{"formula": "rock-salt strontium monosulfide", "case": "4 GPa", "xc": "DFT-r2SCAN", "calculated band gap [eV]": 2.8, "experiment": "SrS (Fm-3m) at ambient pressure: band gap 4.1 eV"}
{"formula": "InGaN2", "sg": "P-4m2", "case": "-2.4% uniaxial strain along [001]", "xc": "PW91", "calculated smallest direct gap [eV]": 0.260, "experiment": "In0.5Ga0.5N (alloy, wurtzite, P63mc): band gap 1.75 eV (film, 295 K, optical absorption)"}
{"formula": "rock-salt CaSe", "sg": "Fm-3m", "xc": "PBEsol on HSE06 bands+SOC", "electron mobility at 300 K (mean over directions) [cm²/(V s)]": 74.46, "hole mobility at 300 K (mean over directions) [cm²/(V s)]": 44.33}
{"formula": "rutile MgF2", "sg": "P42/mnm", "xc": "DFT-PBEsol", "elastic constant C33 [GPa]": 201.3, "elastic constant C44 [GPa]": 53.16, "Poisson's ratio (Hill average)": 0.281, "longitudinal speed of sound in a polycrystal [km/s]": 7.345, "transverse speed of sound in a polycrystal [km/s]": 4.052, "elastic Debye temperature [K]": 606.4, "experiment": "C33 199 GPa (tetragonal, single crystal, 298 K), C44 55.2 GPa (single crystal, 298 K, ultrasonic pulse), Poisson's ratio 0.269, longitudinal speed of sound 7.41 km/s (rutile, polycrystal, 298 K, ultrasonic pulse), transverse speed of sound 4.14 km/s (rutile, polycrystal), Debye temperature 535 K (tetragonal, single crystal)"}